* HfRh5 (space group Cmmm): PET-OMAD-S (machine-learned potential) volume 14.3 Å3/atom
* MnPd₆In (space group P4/mmm, #123): GGA-PBEsol volume 14.9 Å3/atom
* Al₂Ti₂O₇ (space group C2/c, #15), +0.75% uniaxial deformation along [001]: GGA-PBEsol volume 11.9 Å3/atom
* C₁₄H₁₂N₂S₄ (space group P-1, #2), 2 GPa: PET-MAD-S 1.6+D3(BJ) (machine-learned potential) volume 10.0 Å3/atom
* Sr₂Ca₂Mg₂P₂BiSb (space group Cm, #8): GGA-PBEsol volume 28.2 Å3/atom
* W₂Mo₂SeTe₇ (space group Cm, #8), +1% (100) biaxial strain: r2SCAN+rVV10 volume 25.6 Å3/atom
* Ti₄Ru₅Al (space group P4/mmm, #123), -1.2% uniaxial deformation along [100]: r²SCAN volume 14.1 Å3/atom
* CaYFe₂O₅ (space group P4/mmm, #123): r²SCAN volume 11.9 Å3/atom
* SrCaIrGaO₆ (space group Cm, #8), -2% uniaxial deformation along [001]: SevenNet-l3i5 (machine-learned potential) volume 12.0 Å3/atom
* Ti₃W₂Rh (space group I4/mmm, #139), I4/mmm ordered phase, 56% dissimilar pairs: PET-MAD-S 1.6 (machine-learned potential) volume 15.5 Å3/atom
* CdHgSSe (space group P3m1, #156), -2.4% (0001) biaxial strain: AM05 volume 26.4 Å3/atom
* MgZnMo₂As₄ (space group P-3m1, #164): MACE-MPA-0 (machine-learned potential) (remark: doubtful: it relaxed to a cell whose proportions differ from the given one's by over 8%) volume 18.0 Å3/atom
* A15 Mo₃Ge (space group Pm-3n, #223), 4.5 GPa: GGA-PBEsol volume 14.5 Å3/atom
* BaCaSb (space group P4/nmm, #129): r²SCAN volume 37.3 Å3/atom
* IrGe (space group C2/m, #12): SevenNet-l3i5 (machine-learned potential) volume 16.2 Å3/atom [measured: IrGe (Pnma): volume = 15.37 Å³/atom (diffraction)]
* CaMnAlIn2 (space group P4/mmm): rMS-RPBEl (remark: not the ground state; doubtful) volume 23.3 Å3/atom
* C₅H₆N₂O₅ (space group P-1, #2): r2SCAN+D3(BJ)-ATM volume 9.1 Å3/atom [measured: volume = 9.51 Å³/atom (298 K, diffraction)]
* Y₂SnTe₄ (space group P1, #1), Cm ordering: PET-OMAD-S (machine-learned potential) volume 33.5 Å3/atom
* HfV2Ta6C6 (space group Immm), -1.2% biaxial strain in the (010) plane: GGA-PBEsol volume 12.2 Å3/atom
* n = 2 Ruddlesden–Popper Sr₃Ti₂O₇: r²SCAN volume 13.0 Å3/atom [measured: volume = 12.92 Å³/atom (diffraction)]
* CdCr₂VO₆ (space group R3, #146): r²SCAN volume 10.4 Å3/atom
* BaIrPtO6 (space group P312), -0.5% biaxial strain in the (0001) plane: OFR2 volume 15.1 Å3/atom
* RuNiCu (space group Imm2, #44), +0.8% uniaxial deformation along [010]: GGA-PBEsol volume 11.8 Å3/atom
* MgCdZn₂O₄ (space group P3m1, #156): r²SCAN volume 12.9 Å3/atom
* FePt₄Zn (space group P4/mmm, #123): SCAN+rVV10 volume 13.9 Å3/atom
* K₃Rb₂AuO₂Te (space group P-4m2, #115): GGA-PBEsol volume 30.8 Å3/atom
* MgCd₂Zn₃S₆ (space group P3m1, #156), +2% (11-20) biaxial strain: GGA-PBEsol volume 22.0 Å3/atom
* Ti₄CoGa₃ (space group Pmm2, #25): GGA-PBEsol volume 15.0 Å3/atom
* NiTa3Nb2Ru6 (space group P4mm): HSE volume 15.1 Å3/atom
* Sc3Pd2Zn3Ga (space group P-6): PBEsol+D3(BJ)-ATM volume 16.2 Å3/atom
* ZrCuAl (space group P-62m): r²SCAN volume 16.5 Å3/atom
* cubic InN: B3LYP volume 16.0 Å3/atom [measured: InN (P63mc): volume = 15.39 Å³/atom (diffraction)]